crystal, space group, functional, result, measured
H4SeY2, "R-3m, #166", r2SCAN shifted to the HSE06 gap, refractive index in the long-wavelength limit 2.62; electronic contribution to the dielectric constant 6.87; n(589 nm) 2.95; double refraction at long wavelengths 0.121; Δn(589 nm) 0.344; direct absorption onset at α = 1 μm⁻¹ 2.21 eV, -
B2NiO6Pt, "R-3, #148", r2SCAN+U shifted to the HSE06 gap, refractive index in the long-wavelength limit 2.15; electronic contribution to the dielectric constant 4.63; n(589 nm) 2.22; double refraction at long wavelengths 0.162; Δn(589 nm) 0.185; Abbe no. 21, -
C5H5O4Cl, "P-1, #2", r2SCAN+rVV10 shifted to the HSE06 gap, refractive index in the long-wavelength limit 1.67; electronic contribution to the dielectric constant 2.80; n(589 nm) 1.71; double refraction at long wavelengths 0.254; Δn(589 nm) 0.297; Abbe no. 27, -
F16GeSn6, "C2/c, #15", r2SCAN+rVV10 shifted to the HSE06 gap, refractive index in the long-wavelength limit 1.77; electronic contribution to the dielectric constant 3.15; n(589 nm) 1.82; double refraction at long wavelengths 0.047; Δn(589 nm) 0.056; Abbe no. 26, -
SrBi2HfO6, R3, r2SCAN shifted to the HSE06 gap, refractive index in the long-wavelength limit 2.21; electronic contribution to the dielectric constant 4.89; n(589 nm) 2.29; double refraction at long wavelengths 0.046; Δn(589 nm) 0.056; Abbe no. 20, -
IrK2Li2O4, "C2/m, #12", r2SCAN shifted to the HSE06 gap, refractive index in the long-wavelength limit 2.34; electronic contribution to the dielectric constant 5.48; double refraction at long wavelengths 1.000; Δn(589 nm) 1.434; direct absorption onset at α = 1 μm⁻¹ 1.56 eV; theoretical blueshift of the absorption onset from the bandgap 0.03 eV, -
CuKNpS3, "Cmcm, #63", r2SCAN shifted to the HSE06 gap, refractive index in the long-wavelength limit 2.45; electronic contribution to the dielectric constant 5.98; n(589 nm) 3.01; double refraction at long wavelengths 0.402; Δn(589 nm) 1.020; direct absorption onset at α = 1 μm⁻¹ 2.10 eV, -
NaO3PbRb, "C2/c, #15", r2SCAN shifted to the HSE06 gap, refractive index in the long-wavelength limit 1.89; electronic contribution to the dielectric constant 3.57; n(589 nm) 1.98; double refraction at long wavelengths 0.098; Δn(589 nm) 0.107; direct absorption onset at α = 1 μm⁻¹ 2.75 eV, -
F6FeTl3, "P2_1/c, #14", r2SCAN+U shifted to the HSE06 gap, refractive index in the long-wavelength limit 1.85; electronic contribution to the dielectric constant 3.42; n(589 nm) 1.90; double refraction at long wavelengths 0.057; Δn(589 nm) 0.069; Abbe no. 24, -
Ce2Rb3Se6Tl, "C2/m, #12", r2SCAN+rVV10 shifted to the HSE06 gap, refractive index in the long-wavelength limit 2.55; electronic contribution to the dielectric constant 6.51; n(589 nm) 3.16; double refraction at long wavelengths 0.357; Δn(589 nm) 0.646; direct absorption onset at α = 1 μm⁻¹ 1.36 eV, -
Cl2DyGeY, "P3m1, #156", r2SCAN+rVV10 shifted to the HSE06 gap, refractive index in the long-wavelength limit 3.38; electronic contribution to the dielectric constant 11.5; n(589 nm) 2.23; double refraction at long wavelengths 1.046; Δn(589 nm) 1.116; direct absorption onset at α = 1 μm⁻¹ 0.94 eV, -
γ-B, -, r2SCAN shifted to the HSE06 gap, refractive index in the long-wavelength limit 3.22; electronic contribution to the dielectric constant 10.4; n(589 nm) 3.65; double refraction at long wavelengths 0.753; Δn(589 nm) 1.330; direct absorption onset at α = 1 μm⁻¹ 2.39 eV, B (R-3m): electronic permittivity = 6.5 (Kramers-Kronig analysis of EELS loss function); B (phase not stated): refractive index = 3.27 (at 650 nm)
AtH4Rb5, "C2/m, #12", r2SCAN+rVV10 shifted to the HSE06 gap, refractive index in the long-wavelength limit 1.66; electronic contribution to the dielectric constant 2.77; n(589 nm) 1.72; double refraction at long wavelengths 0.024; Δn(589 nm) 0.029; Abbe no. 17, -
Fe2O5Sr3, "Immm, #71", r2SCAN+U shifted to the HSE06 gap, refractive index in the long-wavelength limit 2.07; electronic contribution to the dielectric constant 4.30; n(589 nm) 2.19; double refraction at long wavelengths 0.152; Δn(589 nm) 0.283; direct absorption onset at α = 1 μm⁻¹ 2.68 eV, -
NdO6Rb3Tm2, "C2/m, #12", r2SCAN shifted to the HSE06 gap, refractive index in the long-wavelength limit 1.83; electronic contribution to the dielectric constant 3.36; n(589 nm) 1.86; double refraction at long wavelengths 0.065; Δn(589 nm) 0.070; Abbe no. 41, -
Cl8InNa6, "Fm-3m, #225", r2SCAN shifted to the HSE06 gap, refractive index in the long-wavelength limit 1.82; electronic contribution to the dielectric constant 3.30; n(589 nm) 1.66; direct absorption onset at α = 1 μm⁻¹ 1.18 eV; theoretical blueshift of the absorption onset from the bandgap 0.31 eV; direct absorption onset at α = 10 μm⁻¹ 1.18 eV, -
FO5V3, "Pc, #7", r2SCAN+U shifted to the HSE06 gap, refractive index in the long-wavelength limit 2.70; electronic contribution to the dielectric constant 7.26; n(589 nm) 3.09; double refraction at long wavelengths 0.176; Δn(589 nm) 0.557; direct absorption onset at α = 1 μm⁻¹ 1.71 eV, -
BeCl6Li4, "Cc, #9", r2SCAN shifted to the HSE06 gap, refractive index in the long-wavelength limit 1.63; electronic contribution to the dielectric constant 2.64; n(589 nm) 1.64; double refraction at long wavelengths 0.003; Δn(589 nm) 0.003; Abbe no. 53, -
NaPaOSe2, Cmcm, r2SCAN shifted to the HSE06 gap, refractive index in the long-wavelength limit 2.71; electronic contribution to the dielectric constant 7.34; n(589 nm) 3.34; double refraction at long wavelengths 0.694; Δn(589 nm) 1.360; direct absorption onset at α = 1 μm⁻¹ 1.74 eV, -
Li2S4SnSr, "I-42m, #121", r2SCAN shifted to the HSE06 gap, refractive index in the long-wavelength limit 2.17; electronic contribution to the dielectric constant 4.72; n(589 nm) 2.26; double refraction at long wavelengths 0.034; Δn(589 nm) 0.042; Abbe no. 18, -
BiNaRb2, "P6_3/mmc, #194", r2SCAN+rVV10 shifted to the HSE06 gap, refractive index in the long-wavelength limit 2.83; electronic contribution to the dielectric constant 8.01; n(589 nm) 3.10; double refraction at long wavelengths 0.197; Δn(589 nm) 0.140; direct absorption onset at α = 1 μm⁻¹ 0.61 eV, -
OsP4Ru, "P2/m, #10", r2SCAN shifted to the HSE06 gap, refractive index in the long-wavelength limit 3.85; electronic contribution to the dielectric constant 14.8; n(589 nm) 4.51; double refraction at long wavelengths 0.378; Δn(589 nm) 0.682; direct absorption onset at α = 1 μm⁻¹ 1.82 eV, -
CsCeS2F, P21/m, r2SCAN+rVV10 shifted to the HSE06 gap, refractive index in the long-wavelength limit 2.11; electronic contribution to the dielectric constant 4.44; n(589 nm) 2.31; double refraction at long wavelengths 0.391; Δn(589 nm) 0.576; direct absorption onset at α = 1 μm⁻¹ 2.70 eV, -
Cl12MnRb4Sb, "P4/mmm, #123", r2SCAN+U+rVV10 shifted to the HSE06 gap, refractive index in the long-wavelength limit 1.88; electronic contribution to the dielectric constant 3.55; n(589 nm) 1.95; double refraction at long wavelengths 0.089; Δn(589 nm) 0.021; direct absorption onset at α = 1 μm⁻¹ 1.17 eV, -
NbO12P3Sn, "R3c, #161", r2SCAN shifted to the HSE06 gap, refractive index in the long-wavelength limit 1.70; electronic contribution to the dielectric constant 2.90; n(589 nm) 1.74; double refraction at long wavelengths 0.011; Δn(589 nm) 0.013; Abbe no. 29, -
Se2Te, "P2, #3", r2SCAN+rVV10 shifted to the HSE06 gap, refractive index in the long-wavelength limit 3.91; electronic contribution to the dielectric constant 15.3; n(589 nm) 4.67; double refraction at long wavelengths 0.842; Δn(589 nm) 1.055; direct absorption onset at α = 1 μm⁻¹ 1.04 eV, -
GeNaO4Rh, "Imma, #74", r2SCAN shifted to the HSE06 gap, refractive index in the long-wavelength limit 2.08; electronic contribution to the dielectric constant 4.31; n(589 nm) 2.14; double refraction at long wavelengths 0.188; Δn(589 nm) 0.229; Abbe no. 23, -
Na2PaPo3, "C2/m, #12", r2SCAN+rVV10 shifted to the HSE06 gap, refractive index in the long-wavelength limit 2.59; electronic contribution to the dielectric constant 6.70; n(589 nm) 2.84; double refraction at long wavelengths 0.129; Δn(589 nm) 0.202; direct absorption onset at α = 1 μm⁻¹ 2.48 eV, -
Na3PuRh2S6, "C2/m, #12", r2SCAN shifted to the HSE06 gap, refractive index in the long-wavelength limit 2.87; electronic contribution to the dielectric constant 8.23; n(589 nm) 2.81; double refraction at long wavelengths 0.568; Δn(589 nm) 0.367; direct absorption onset at α = 1 μm⁻¹ 1.76 eV, -
BaMnS4Sn, "Fdd2, #43", r2SCAN+rVV10 shifted to the HSE06 gap, refractive index in the long-wavelength limit 2.22; electronic contribution to the dielectric constant 4.93; n(589 nm) 2.33; double refraction at long wavelengths 0.149; Δn(589 nm) 0.188; Abbe no. 14, -
ordered Rb0.75Li0.25Si, "Pnma, #62", r2SCAN shifted to the HSE06 gap, refractive index in the long-wavelength limit 2.64; electronic contribution to the dielectric constant 6.98; n(589 nm) 3.33; double refraction at long wavelengths 0.100; Δn(589 nm) 0.401; direct absorption onset at α = 1 μm⁻¹ 2.14 eV, -
LaTiTa3O11, C2, r2SCAN shifted to the HSE06 gap, refractive index in the long-wavelength limit 2.15; electronic contribution to the dielectric constant 4.61; n(589 nm) 2.21; double refraction at long wavelengths 0.062; Δn(589 nm) 0.070; Abbe no. 27, -